InAl3Sb4 (P3m1), +2% biaxial strain in the (11-20) plane by PET-OMat-S (machine-learned potential) => volume 32.6 Å³/atom
orthorhombic Sr2Y2AgAuSe2Te4 (#38) by HSE => volume 28.8 Å³/atom
rhombohedral PbTiO3 (#160) by PET-OMat-S (machine-learned potential) => volume 12.9 Å³/atom [expt.: PbTiO3 (P4mm): volume 12.63 Å³/atom (diffraction)]
orthorhombic La2PdSi (#38) by SevenNet-0 (machine-learned potential) => volume 26.3 Å³/atom
Mg2PbSe2S (C2/m) by HSE => volume 22.3 Å³/atom
CdSe (R3m) by GGA-PBEsol => volume 28.1 Å³/atom [expt.: CdSe (P63mc): volume 28.05 Å³/atom (diffraction)]
CdHgSeTe (P3m1) by GGA-PBEsol => volume 31.5 Å³/atom
rhombohedral Ru2NiCu (#166) by HSE => volume 12.4 Å³/atom
trigonal CuAu2AgIn (#156) by GGA-PBEsol => volume 18.3 Å³/atom
tetragonal Ti2Pt2NiCuZn2 (#115) by HSE => volume 14.0 Å³/atom
orthorhombic ordered In0.4Ga0.6As0.2P0.8 (#44) by PET-OMat-S (machine-learned potential) => volume 23.6 Å³/atom
tetra-auricupride (AuCu) by EAM (force field) => volume 14.4 Å³/atom [expt.: volume 14.39 Å³/atom (diffraction)]
monoclinic H2SO4 (#15), at 1.5 GPa by r²SCAN+D3(BJ) (remark: doubtful) => volume 9.8 Å³/atom [expt.: H2SO4 (C2/c) at ambient pressure: volume 11.15 Å³/atom (diffraction)]
In3BN2SbP (Cm) by HSE => volume 18.5 Å³/atom
monoclinic AgTlSe2O8 (#12) by PET-MAD-S 1.6 (machine-learned potential) => volume 15.1 Å³/atom
tetragonal Hf4PbGeAs6 (#121) by rev-vdW-DF2 => volume 20.2 Å³/atom